[vdW-DF-C09] Pb2Pd in I4/mmm: C13 = 51.24 GPa, C33 = 67.72 GPa, C44 = 7.45 GPa, Voigt-Reuss-Hill Poisson ratio ν_VRH = 0.403, longitudinal wave velocity of the polycrystalline aggregate = 2.558 km/s, transverse elastic wave velocity in the polycrystal = 1.033 km/s
[LAK] CoNi3Si8 in Pm-3m: calculated E_g = 0.0 eV
[PET-MAD-S 1.6 (machine-learned potential)] cubic HfTa2 in Fd-3m, #227, on the lattice of HfV2 (remark: without LO-TO splitting): highest optical phonon frequency at Γ = 346 cm-1
[LAK] orthorhombic ZrVPt2Si2 in Pmn21, #31, spins ferromagnetic: net magnetic moment μ = 0.2 μB/atom
[rVV10] Ge2SbInTe5 in P3m1, on the lattice of Ge2SbGaTe5: mean nearest-neighbor separation = 2.982 Å, In-site bond length averaged over the 3 nearest neighbours = 2.933 Å
[GFN1-xTB (tight binding)] GaP in P63mc, on the lattice of InP (remark: without LO-TO splitting): highest optical phonon frequency at Γ = 243 cm-1 [expt.: unstrained GaP (zinc blende, F-43m): highest zone-centre phonon 367 cm⁻¹ (Raman spectroscopy)]
[PBE] hexagonal PtAu in P-6m2, #187, +2.25% biaxial strain in the (0001) plane, other dimensions held (remark: doubtful): mean density of states in a window of roughly ±0.2 eV centred on E_F = 0.558 states/eV per atom
[AM05] trigonal AgPd in P3m1, #156, -1.2% biaxial strain in the (11-20) plane: mean density of states in a window of roughly ±0.2 eV centred on E_F = 0.695 states/eV per atom, average electron speed at the Fermi level = 4.369 10⁵ m/s, energy difference ΔE with respect to the unstrained lattice = 3.030 meV per atom, average of the two in-plane principal stresses (tension taken as positive) = -2.671 GPa
[PBEsol] rutile WO2 in P42/mnm, +2.4% biaxial strain in the (001) plane: cell parameter a = 5.086 Å, lattice parameter c = 2.643 Å, ρ = 10.49 g/cm^3, mean nearest-neighbor separation = 2.011 Å, shortest O–neighbor distance in the first coordination shell = 2.011 Å, longest O–neighbour distance in the first coordination sphere = 2.064 Å [expt.: unstrained WO2 (δ, P21/c): density 10.82 g/cm³ (theoretical (X-ray) density)]
[PET-OMAD-S (machine-learned potential)] Ca2CdH6 in I4/mmm: G_H = 10.97 GPa, Young's modulus E in the Hill approximation = 30.55 GPa, C11 = 105.9 GPa, C12 = 8.54 GPa, C13 = 33.67 GPa, C33 = 65.27 GPa
[r2SCAN+SOC] trigonal Pb3CGe2 in P3m1, #156: mean density of states in a window of roughly ±0.2 eV centred on E_F = 0.192 states/eV per atom
[PET-OMat-S (machine-learned potential)] trigonal Cd4Zn4S7Se in P3m1, #156: G_H = 22.35 GPa, Young's modulus E in the Hill approximation = 59.33 GPa, C11 = 84.93 GPa, C12 = 43.23 GPa, C13 = 37.99 GPa, C33 = 109.5 GPa
[vdW-DF2] tetragonal Al3P2As in I-4m2, #119 (remark: doubtful): effective mass of electrons = 0.37 m₀
[LDA] diamond-cubic Ge in Fd-3m, #227: bulk elastic modulus = 73 GPa [expt.: bulk modulus 77.2 GPa (diamond, 298 K)]
[PBE] chalcopyrite MgSiN2 in I-42d, #122, -1.6% uniaxial strain along [001]: calculated smallest valence-to-conduction band gap at the same k-point = 3.693 eV [expt.: MgSiN2 (Pna21): smallest direct gap 6.35 eV (film, optical transmittance)]
[r2SCAN] cubic PtPdSi in F-43m, #216: mean density of states in a window of roughly ±0.2 eV centred on E_F = 0.442 states/eV per atom, average electron speed at the Fermi level = 6.653 10⁵ m/s
[PBE] C15 NbCo2 in Fd-3m, #227, -1.5% biaxial strain in the (110) plane: ρ = 9.405 g/cm^3, mean nearest-neighbor separation = 2.477 Å, shortest Nb–neighbor distance in the first coordination shell = 2.734 Å, longest Nb–neighbour distance in the first coordination sphere = 2.906 Å, lattice strain Δd/d_0 of the (110) planes = 1.197 %
[PBE] La2AuZn in P4/mmm, +0.8% biaxial strain in the (001) plane: mean density of states in a window of roughly ±0.2 eV centred on E_F = 0.951 states/eV per atom, average of the two in-plane principal stresses (tension taken as positive) = 0.619 GPa
[PBE+D3(BJ)] monoclinic AlCl3 in C2/m, #12, -1% biaxial strain in the (001) plane: longest Cl–neighbour distance in the first coordination sphere = 2.323 Å, lattice strain Δd/d_0 of the (001) planes = 0.265 %
[HSE06@PBE] MoS2, sheet: calculated E_g = 2.3 eV
[PBE] Mg2SnBr6, sheet: calculated smallest valence-to-conduction band gap at the same k-point = 3.247 eV
[PET-MAD-S 1.6 (machine-learned potential)] SnSi4C5 in I-4m2 (remark: without LO-TO splitting): highest optical phonon frequency at Γ = 874 cm-1
[MACE-MPA-0 (machine-learned potential)] tetragonal NaLaBi in I4/mmm, #139: C44 = 11.95 GPa
[PBEsol] TaSe2, sheet, -1.5% uniaxial strain along a shortest lattice vector: mean density of states in a window of roughly ±0.2 eV centred on E_F = 0.789 states/eV per atom, energy difference ΔE with respect to the unstrained lattice = 2.549 meV per atom, σ_2D (uniaxial, tensile positive) = -1.489 N/m
[r2SCAN] rhombohedral HfMoCN in R3m, #160: mean density of states in a window of roughly ±0.2 eV centred on E_F = 0.380 states/eV per atom, average electron speed at the Fermi level = 5.236 10⁵ m/s
[PBEsol] YScAl2N4 in R-3m: V/N = 11 Å3/atom
[WC] cubic Li2CuBi in Fm-3m, #225, at 12 GPa: V/N = 14 Å3/atom
[LDA] Sn3Ge3Si6N16 in P1 (remark: doubtful): hole effective mass m_h* harmonically averaged over directions = 1.694 m₀
[PET-MAD-S 1.6 (machine-learned potential)] rhombohedral ordered Sn0.4Ge0.2Si0.4 in R3m, #160, +1% biaxial strain in the (0001) plane: V/N = 27 Å3/atom
[EAM (force field)] TiWCo6 in P4/mmm, +2.25% biaxial strain in the (001) plane, other dimensions held: energy difference ΔE with respect to the unstrained lattice = 13.12 meV per atom, average of the two in-plane principal stresses (tension taken as positive) = 7.191 GPa
[PBE+D3(BJ)] tetragonal CuSe in P4/nmm, #129, +0.8% uniaxial strain along [110]: mean density of states in a window of roughly ±0.2 eV centred on E_F = 0.684 states/eV per atom, average electron speed at the Fermi level = 4.685 10⁵ m/s, energy difference ΔE with respect to the unstrained lattice = 0.170 meV per atom, stress along the uniaxial loading direction (positive for tension) = 0.479 GPa
[r2SCAN] cubic LiRhAl2 in Fm-3m, #225, on the lattice of LiRhGa2: mean density of states in a window of roughly ±0.2 eV centred on E_F = 0.354 states/eV per atom, average electron speed at the Fermi level = 8.604 10⁵ m/s, G_H = 64.70 GPa, Young's modulus E in the Hill approximation = 165.7 GPa, C11 = 167.7 GPa, C12 = 105.3 GPa